First-principles data

With GGA-PBEsol, we obtain for PbSnSTe (R3m) a formation energy of -0.4 eV per atom.

Calculations on AlRhCo<sub>2</sub> (Pmmm) with GGA-PBE yield a density of electronic states g(E) within roughly 0.4 eV on either side of the Fermi level of 1.351 states/eV per atom, a spin polarization near the Fermi level of -27.85 % and a largest on-site spin moment of 1.014 μ_B.

Calculations on the (001) Mg<sub>2</sub>LaNi surface (Cmcm) (d<sub>slab</sub> = 12.4 Å) with LDA yield an E<sub>vac</sub> − E<sub>F</sub> of 3.4 eV.

With revPBE, we obtain for a neutral missing O atom (10-fold site) in Hf<sub>3</sub>ZrO<sub>8</sub> (P-42m) (supercell size: 24 atoms) a computed largest E<sub>g</sub> near the Fermi energy of 2.777 eV and a computed gap between the highest occupied and lowest unoccupied levels of 1.242 eV.

With r²SCAN, we obtain for CdSnSi<sub>2</sub>O<sub>6</sub> (C2/c) an a-axis lattice constant of 10.66 Å, a lattice parameter b of 9.181 Å, a cell length c of 5.440 Å, a mass density of 4.950 g cm⁻³, a mean nearest-neighbor separation of 1.749 Å and a conventional unit cell angle β of 105.0 deg.

With GGA-PBE, we obtain for MgZn<sub>5</sub>O<sub>6</sub> (P3m1) a volume of 12 Å³ per atom.

With r2SCAN+rVV10, we obtain for C<sub>2</sub>Si (P3m1) a computed E<sub>g</sub> of 1.6 eV.

Calculations on Cd<sub>4</sub>S<sub>2</sub>TeSe (Pm) with PET-OMAD-S (machine-learned potential) yield a volume of 28 Å³ per atom.

Calculations on AlB<sub>3</sub>P<sub>4</sub> (P-43m) with r²SCAN yield a volume of 14 Å³ per atom.

With r²SCAN, we obtain for tetragonal yttrium dicarbide (I4/mmm) an a-axis lattice constant of 3.677 Å, a cell length c of 6.182 Å, a mass density of 4.487 g cm⁻³, a mean nearest-neighbor separation of 1.678 Å and a min. internuclear distance of 1.296 Å. In experiments on it, a = 3.664, c = 6.169 Å (CaC2 type, 297 K, neutron diffraction) and the density is 4.528 g/cm³ (CaC2 type).

With revTPSS, we obtain for a neutral missing B atom (next to 4 N) in AlB<sub>2</sub>N<sub>2</sub>P (Imm2) (supercell size: 30 atoms) a density of electronic states g(E) within roughly 0.4 eV on either side of the Fermi level of 0.077 states/eV per atom.

With GGA-PBE, we obtain for the (100) In<sub>3</sub>Al<sub>2</sub>P<sub>5</sub> surface (I-4m2) (d<sub>slab</sub> = 4.0 Å) an E<sub>vac</sub> − E<sub>VBM</sub> of 5.5 eV.

With PBE+D3(BJ), we obtain for a substitutional As impurity at the Se site (site 3 of 3) in Hf<sub>2</sub>Se<sub>3</sub>Te (P3m1) (1 of 12 replaced) a substitution energy of 1.8 eV.

Calculations on a (100) film of Pt<sub>2</sub>GeSi (approximately 7 Å thick, indexed in the ordered unit cell, with Sn on the outermost Ge sites) with r2SCAN+SOC yield an E<sub>vac</sub> − E<sub>F</sub> of 4.8 eV.

Calculations on a (001) film of TiCu (thickness ≈ 12 Å) with GGA-PBEsol yield a computed E<sub>g</sub> of 0.0 eV.

Calculations on MnP-type chromium phosphide with GGA-PBE yield an a-axis lattice constant of 5.338 Å, a lattice parameter b of 3.067 Å, a cell length c of 5.947 Å, a mass density of 5.660 g cm⁻³, a mean nearest-neighbor separation of 2.305 Å and a min. internuclear distance of 2.305 Å. Experiment gives it a = 5.36, b = 3.11, c = 6.02 Å (on the paper's own axes) and a density of 5.484 g/cm³ (X-ray).